Calculations on CrRhAu in P4/nmm, no. 129 with MACE-MPA-0 (machine-learned potential) (remark: not the ground state) yield a shear modulus (Hill average) of 50.33 GPa, a Young's modulus (Hill average) of 135.4 GPa, an elastic constant C11 of 224.6 GPa, an elastic constant C12 of 81.77 GPa, an elastic constant C13 of 123.0 GPa and an elastic constant C33 of 211.9 GPa.
With SG4, we obtain for TaV₂Si₆ in C222, no. 21 (pressurized to 5 GPa) a volume of 12.8 Å³ per atom.
With PET-OMat-S (machine-learned potential), we obtain for HfZr4In in P4/mmm a volume of 22.9 Å³ per atom.
With DFT-r2SCAN, we obtain for NaLuTe₂ in R3̄m, no. 166 a volume of 30.6 Å³ per atom.
With DFT-HSE06, we obtain for Co₂Pt₂Ni₃Al₇ in P4/mmm, no. 123 (in the unit cell of Ir₂Pt₂Ni₃Al₇) a calculated band gap of 0.00 eV.
With DFT-r2SCAN, we obtain for Ga7P4Sb3 in R3m (+1.5% biaxial strain in the (11-20) plane) a lattice constant a of 4.101 Å, a lattice constant c of 70.91 Å, a density of 4.770 g/cm³, a mean distance to the nearest neighbour of 2.447 Å, a shortest distance from Sb to its first shell of neighbours of 2.569 Å and a longest distance from Sb to its first shell of neighbours of 2.692 Å.
As measured, K4OBr2 (I4/mmm) has a volume of 31.25 Å³/atom (diffraction). With PET-MAD-S 1.6 (machine-learned potential), we obtain for K4OBr2 in I4/mmm a volume of 31.4 Å³ per atom.
With r²SCAN+rVV10, we obtain for MgCu₂Cl₆ in C2/m, no. 12 (remark: doubtful: the gap is so narrow that the bands may be inverted) a hole mass (harmonic mean over directions) of 1.802 m_e.
With rVV10, we obtain for C6H3I2NSe3 in P-1 (-1.5% uniaxial strain along [010]) an energy relative to the unstrained cell of 0.154 meV/atom and a uniaxial stress, positive in tension of -0.183 GPa.
Calculations on Au₂SnBi in R3̄m, no. 166 with DFT-r2SCAN yield an energy of formation of -0.04 eV per atom.
With EAM (force field), we obtain for L10 NiPt in P4/mmm (+2.4% biaxial strain in the (100) plane) a volume of 12.9 Å³ per atom.
With DFT-PBEsol, we obtain for K₂NaLaF₆ in I4/m, no. 87 (+1.5% biaxial strain parallel to (001), zero out-of-plane strain) (remark: doubtful) a hole mass (harmonic mean over directions) of 4.317 m_e.
With LDA (VWN), we obtain for TaRuCoGa in F4̄3m, no. 216 (+1% (111) biaxial strain) a density of states within about 0.2 eV of the Fermi level of 0.701 states/eV per atom, a mean Fermi velocity of 2.510 10⁵ m/s, a spin polarisation near the Fermi level of 24.89 % and a largest spin moment on one atom of 0.607 μB.
Calculations on Cu₃AsTe₄ in Pmn2₁, no. 31 (-1.5% (001) biaxial strain) with PET-OMat-S (machine-learned potential) yield a volume of 26.7 Å³ per atom.
Calculations on TaWMo₂Se₈ in Imm2, no. 44 with PET-MAD-S 1.6 (machine-learned potential) (remark: doubtful: it includes the strain energy of another functional's geometry) yield an energy of formation of -0.76 eV per atom.
With DFT-HSE06, we obtain for ordered Sn₀.₅Si₀.₃₇₅Ge₀.₁₂₅ in P3m1, no. 156 a lattice constant a of 4.260 Å, a lattice constant c of 13.91 Å, a density of 4.796 g/cm³, a mean distance to the nearest neighbour of 2.491 Å, a shortest distance from Sn to its first shell of neighbours of 2.604 Å and a longest distance from Sn to its first shell of neighbours of 2.843 Å.
With optB88-vdW, we obtain for CoAu₅Ga₂Bi₂ in P3m1, no. 156 a density of states within about 0.2 eV of the Fermi level of 0.446 states/eV per atom.
Calculations on ordered Mg₀.₅Zn₀.₅O in C2/m, no. 12 (-1.5% (001) biaxial strain) with DFT-r2SCAN yield a lattice constant a of 19.36 Å, a lattice constant b of 2.953 Å, a lattice constant c of 5.238 Å, a density of 5.421 g/cm³, a mean distance to the nearest neighbour of 2.089 Å and a shortest distance from Zn to its first shell of neighbours of 2.103 Å.
Calculations on InAl3As3Sb in Amm2 with PBEsol+D3(BJ) yield a calculated band gap of 0.48 eV.
Calculations on FeCuSi in P63/mmc with PET-OMat-S (machine-learned potential) (remark: not the ground state) yield a shear modulus (Hill average) of 34.70 GPa, a Young's modulus (Hill average) of 96.67 GPa, an elastic constant C11 of 219.7 GPa, an elastic constant C12 of 199.0 GPa, an elastic constant C13 of 58.48 GPa and an elastic constant C33 of 290.9 GPa.
With DFT-r2SCAN, we obtain for SnGe₁₁Si₂ in R3m, no. 160 (pressurized to 2 GPa) a lattice constant a of 3.995 Å, a lattice constant c of 68.63 Å, a density of 5.113 g/cm³, a mean distance to the nearest neighbour of 2.427 Å, a shortest distance from Ge to its first shell of neighbours of 2.382 Å and a longest distance from Ge to its first shell of neighbours of 2.615 Å.
With SevenNet-0+D3(BJ) (machine-learned potential), we obtain for C5H7F2N5 in Pnma an energy of formation of -0.46 eV per atom.
Calculations on VMn₂Al₅ in I4/mmm, no. 139 with DFT-PBEsol yield an energy of formation of -0.24 eV per atom.
When LuVO4 (I41/amd) is measured, the volume is 12.80 Å³/atom (298 K, diffraction). With DFT-r2SCAN, we obtain for scheelite-type LuVO4 in I41/a a volume of 11.4 Å³ per atom.